Computed values

DFT (PBEsol) run on VMoWNbO8 [Pmmm, no. 47] (remark: doubtful) finished: calculated electronic band gap = 0.00 eV
HSE06@PBE run on ordered Ga0.2Al0.8P(100) surface [I-4, no. 82], 8.6 Å film finished: calculated electronic band gap = 1.29 eV
hybrid DFT (HSE06) run on MgSnCTe, (11-20) surface slab, about 8 Å thick (on the ordered crystal's own axes), with S for the outermost Te (remark: doubtful: the step to a band edge, which was taken from another method's bands, may not hold here) finished: calculated electronic band gap = 0.00 eV
DFT (PBEsol) run on FeB-type TiSi [Pnma] finished: calculated electronic band gap = 0.00 eV; vs measured: band gap = 0 eV (metallic, no gap)
HSE06@PBE run on cubic gallium phosphide(110) surface, 9.6 Å film finished: calculated electronic band gap = 1.58 eV; vs measured: bulk GaP (F-43m): band gap = 2.35 eV (an indirect gap, at 1.3 K)
DFT (r2SCAN) run on NbLi [Pm-3m, no. 221] finished: calculated electronic band gap = 0.00 eV
LAK run on γ-P3N5 [Imm2], (100) surface, 5.2 Å film finished: calculated electronic band gap = 2.32 eV; vs measured: P3N5 (amorphous): optical gap = 5.1 eV (film, approximate value)
PBE0 run on ordered ScAl0.5Ga0.5O3 [R3, no. 146] finished: calculated electronic band gap = 7.35 eV
DFT-LDA run on β-tin(001) surface, 11.1 Å film finished: calculated electronic band gap = 0.00 eV; vs measured: bulk Sn (I41/amd): band gap = 0 eV (a metal, no gap)
DFT (PBE) run on Bi8O8TeSe3 [C2/m, no. 12] finished: calculated electronic band gap = 0.32 eV
DFT (PBEsol) run on ordered In0.5Ga0.5P(11-20) surface [P3m1, no. 156], 6.0 Å film finished: calculated electronic band gap = 1.04 eV; vs measured: bulk In0.5Ga0.5P (alloy, F-43m): band gap = 1.9 eV (295 K)
HSE06@PBE run on ordered Mg0.5Zn0.5Br2 [C2/m, no. 12], isolated sheet, 1 layer finished: calculated electronic band gap = 4.72 eV
DFT (PBE) run on LiAuSn(10-10) surface [P6_3/mmc, no. 194], 12.3 Å film finished: calculated electronic band gap = 0.00 eV
DFT (PBEsol) run on thallium bismuth selenide(11-20) surface [R-3m, no. 166], 10.8 Å film finished: calculated electronic band gap = 0.00 eV
DFT (PBEsol) run on ordered Mg0.5Zn0.5F2(100) surface [Cmmm, no. 65], 13.4 Å film finished: calculated electronic band gap = 4.24 eV
PBE+D3(BJ) run on Bi2Sb4Se2Te7 [Cm, no. 8], isolated sheet, 1 layer finished: calculated electronic band gap = 0.63 eV
HSE06@PBE run on sodium nitrite [Imm2, no. 44] finished: calculated electronic band gap = 4.42 eV; vs measured: optical gap = 3.14 eV (293.15 K, optical absorption edge)
hybrid DFT (HSE06) run on ScInO3 [R-3], (0001) surface, 14.2 Å film finished: calculated electronic band gap = 4.66 eV
AM05 run on CoRu3Si8 [Pm-3m] finished: calculated electronic band gap = 0.00 eV
DFT-LDA run on tin antimonide [P4/mmm, no. 123] finished: calculated electronic band gap = 0.00 eV; vs measured: SnSb (phase not stated): band gap = 0 eV (a metal, no gap)
optB88-vdW run on RuGe [Pm-3m, no. 221] finished: calculated electronic band gap = 0.00 eV; vs measured: RuGe (B20 cubic, P213): band gap = 0.15 eV (ceramic, electrical resistivity)
GLLB-SC run on cinnabar-type HgSe [P3121] finished: calculated electronic band gap = 1.17 eV; vs measured: HgSe (F-43m): band gap = 0.0 eV (zero-gap material)
hybrid DFT (HSE06) run on Li2TaNbO6 [R3] finished: calculated electronic band gap = 4.81 eV
revPBE run on tetragonal Heusler FeRh2Sb finished: calculated electronic band gap = 0.00 eV